Computed values

crystal; space group; method; volume per atom [A^3/atom]; observed
HfWCo2Si2; P-4m2, no. 115; DFT (r2SCAN); 14.7; -
GdLu3O6; Ibca, no. 73; DFT (r2SCAN); 14.3; -
In5Se2S4; R-3m; r2SCAN+rVV10; 23.5; -
Lu3Sb2Te3; I4/mmm; r2SCAN+rVV10; 28.5; -
NbGaAl4; P6_322, no. 182; DFT (r2SCAN); 16.1; -
LiCa3Mg5P5S; P3m1, no. 156; HSEsol; 20.7; -
Ti3AlC2; P63/mmc; DFT (r2SCAN); 12.7; -
zinc nitrate; R-3, no. 148; HSE06+D3; 11.4; -
CuBi; Pmma; r2SCAN+rVV10; 21.7; -
ordered Ga0.2Al0.8As; R3m, no. 160; r2SCAN+rVV10; 22.7; -
CsKSb2S4; C2; r2SCAN+rVV10; 32.6; -
Y3Zn2Al2Ge4As; P2/m, no. 10; DFT (r2SCAN); 21.1; -
WO3; P3; HSEsol; 13.6; WO3 (P21/c): volume = 13.24 Å³/atom (diffraction)
CdZnSeS; R3m, no. 160; DFT (r2SCAN); 24.0; -
BiCu4Ti2TaO12; P1, no. 1; r2SCAN+U; 10.8; -
MnCo2Ga3; P4/mmm, no. 123; DFT (r2SCAN); 12.4; -
Sc4O3; Cmmm; DFT (PBEsol); 12.5; -
Bi17As2; C2/m, no. 12; r2SCAN+rVV10; 33.5; -
InAlAs2; Pna21; hybrid DFT (HSE06); 25.5; -
gadolinium titanium niobate; Pna2_1, no. 33; DFT (r2SCAN); 11.9; -
TlW3Re3Se8; R3, no. 146; hybrid DFT (HSE06); 21.7; -
Bi8Zr3Ti5O28; P1, no. 1; r2SCANh; 13.6; -
Pb2InPaS6; P2_1/c, no. 14; DFT (PBEsol); 24.1; -
InGaTeSe; R3m; HSE06+D3; 28.6; -